{"formula": "Ba3Mg3SbAs2H3", "sg": "R3", "xc": "PBEsol+D3(BJ)", "remark": "doubtful: it relaxed to a cell whose proportions differ from the given one's by over 8%", "calculated band gap [eV]": 1.13}
{"formula": "Zn3Cu", "sg": "Pmmm", "xc": "r²SCAN+SOC", "volume [Å³/atom]": 13.2}
{"formula": "Mg2AuAg", "sg": "Fm-3m", "case": "started as I4/mmm", "xc": "PBEsol", "density of states within about 0.2 eV of the Fermi level [states/eV per atom]": 0.274, "mean Fermi velocity [10⁵ m/s]": 12.54, "Drude plasma energy (mean over directions) [eV]": 8.222, "resistivity times mean free path, ρλ (mean over directions) [10⁻¹⁶ Ω m²]": 9.546, "energy relative to the Fm-3m structure [meV/atom]": -2.21}
{"formula": "wurtzite-stannite MgCu2SiS4", "measured": "volume = 18.83 Å³/atom (293 K, diffraction)", "xc": "PET-OMat-S (machine-learned potential)", "volume [Å³/atom]": 19.0}
{"formula": "Hf4ZnGeC2", "sg": "P-6m2", "xc": "optB86b-vdW", "energy of formation [eV/atom]": -0.76}
{"formula": "CaTiIr2Ge", "sg": "I-4m2", "xc": "HISS", "volume [Å³/atom]": 18.2}
{"formula": "zinc-blende SiGe", "case": "+1.5% [110] uniaxial strain", "measured": "Si0.5Ge0.5 (diamond-type random alloy, Fd-3m): highest zone-centre phonon = 490 cm⁻¹ (film, 300 K, Raman scattering)", "xc": "PBEsol", "remark": "without LO-TO splitting", "top optical phonon [cm-1]": 406}
{"formula": "WMoAl10", "sg": "P312", "xc": "HISS", "density of states within about 0.4 eV of the Fermi level [states/eV per atom]": 0.132}
{"formula": "Rb2NaAsBr2Cl4", "sg": "I4/mmm", "xc": "r²SCAN+rVV10", "energy of formation [eV/atom]": -1.66}
{"formula": "magnesium thiogallate", "sg": "P-42m", "xc": "PBEsol+D3(BJ)-ATM", "remark": "doubtful", "hole mass (harmonic mean over directions) [m_e]": 0.973}
{"formula": "calcium hydride", "sg": "Fm-3m", "xc": "WC", "calculated band gap [eV]": 0.00}
{"formula": "GeSi2", "sg": "I4_1/amd", "case": "pressurized to 1.5 GPa", "xc": "LDA", "volume [Å³/atom]": 20.2}
{"formula": "MgCd3STe3", "sg": "Pm", "xc": "PBEsol", "volume [Å³/atom]": 31.3}
{"formula": "Rh2AuGe", "sg": "P4/mmm", "xc": "r2SCAN", "density [g/cm³]": 13.26, "mean distance to the nearest neighbour [Å]": 2.685, "lattice constant a [Å]": 4.447, "lattice constant c [Å]": 3.010, "mean distance from the Au site to its 8 nearest neighbours [Å]": 2.685}
{"formula": "LaPtSb", "sg": "I41md", "xc": "HSE06", "remark": "doubtful: it includes the strain energy of another functional's geometry", "energy of formation [eV/atom]": -1.38}
{"formula": "MgIrAgAl", "sg": "F-43m", "case": "on the lattice of MgIrRhAl", "xc": "HSE06", "density of states within about 0.2 eV of the Fermi level [states/eV per atom]": 0.266, "mean Fermi velocity [10⁵ m/s]": 10.79}
{"formula": "Mg4CdS5", "sg": "R3m", "xc": "PBEsol", "static permittivity": 7.2}
{"formula": "BaPbI", "sg": "R-3m", "xc": "MACE-MPA-0+D3(BJ) (machine-learned potential)", "elastic constant C44 [GPa]": 7.64, "Poisson's ratio (Hill average)": 0.257}
{"formula": "Mg4ZnO5", "sg": "R-3m", "xc": "PET-MAD-S 1.6 (machine-learned potential)", "shear modulus (Hill average) [GPa]": 114.8, "Young's modulus (Hill average) [GPa]": 279.1, "elastic constant C11 [GPa]": 335.5, "elastic constant C12 [GPa]": 83.91, "elastic constant C13 [GPa]": 71.16, "elastic constant C33 [GPa]": 345.9}
{"formula": "LaZrPt2Ge2", "sg": "P-3m1", "xc": "SevenNet-l3i5 (machine-learned potential)", "remark": "without LO-TO splitting", "top optical phonon [cm-1]": 204}
{"formula": "Pd3Sn2S2", "sg": "R-3m", "xc": "LDA", "energy of formation [eV/atom]": -0.58}
{"formula": "TiOsIrIn", "sg": "F-43m", "xc": "mBEEF", "density of states within about 0.2 eV of the Fermi level [states/eV per atom]": 0.222, "mean Fermi velocity [10⁵ m/s]": 1.754}
{"formula": "TlInS", "sg": "Cmcm", "case": "(001) in-plane biaxial strain of -2.4%", "xc": "HSE06", "calculated band gap [eV]": 0.00}
{"formula": "Mg4CuAg3Sb4", "sg": "P-43m", "xc": "PET-OMAD-S (machine-learned potential)", "transverse speed of sound in a polycrystal [km/s]": 1.785, "elastic Debye temperature [K]": 214.1}
{"formula": "SrAg2PbGe", "sg": "Imm2", "xc": "PBEsol", "lowest optical phonon at the zone centre (negative if imaginary) [cm⁻¹]": 56.93}
{"formula": "cadmium thioaluminate", "sg": "R-3m", "measured": "CdAl2S4 (I-4): highest zone-centre phonon = 446.9 cm⁻¹ (single crystal, Raman scattering at room temperature)", "xc": "rVV10", "remark": "without LO-TO splitting", "top optical phonon [cm-1]": 558}
{"formula": "NbV2Zn3", "sg": "C2/m", "case": "fixed NbV2Al3 cell", "xc": "WC", "density of states within about 0.2 eV of the Fermi level [states/eV per atom]": 0.817}
{"formula": "MoNb4N5", "sg": "P-6m2", "xc": "HSE06", "lowest optical phonon at the zone centre (negative if imaginary) [cm⁻¹]": 115.5}
{"formula": "CdGaSbSe", "sg": "R3m", "xc": "LDA", "volume [Å³/atom]": 27.4}
{"formula": "RbNa2AgS2", "sg": "Pnnm", "xc": "HSE06", "energy of formation [eV/atom]": -0.94}
{"formula": "Na8SF6", "sg": "R-3", "xc": "r2SCAN", "volume [Å³/atom]": 15.5}
{"formula": "Pd3Sn", "sg": "Pmmn", "xc": "PBEsol", "lowest optical phonon at the zone centre (negative if imaginary) [cm⁻¹]": 69.94}